DFT results

We ran a Pourbaix diagram (r2SCAN, with tabulated energies of ions and oxides) on Mg13Cd4Al12 [I-43m] (pH: 10) and found that its Pourbaix decomposition energy at pH 10 and −0.8 V is 1.97 eV/atom, its fraction of non-O, non-H atoms dissolved or released as gas at pH 10 and −0.8 V is 34 % and its Pilling–Bedworth ratio for the O-containing solids formed at pH 10 and −0.8 V is 1.1.